crystal  space group  functional  remark  largest atomic moment [μB]  magnetisation [T]  lead of parallel spins over the best other order [meV per magnetic atom]  experiment
O₆PdV₂Zn  C2/m  r²SCAN+U  the magnetic order is undecided  0.72  0.18  0.0  -
LiCoF4  I41md  r²SCAN+U  -  3.10  0.00  -34  LiCoF4 (P21/c): ordered moment 3.62 μB (for Co, at 2 K, by neutron diffraction, on a powder)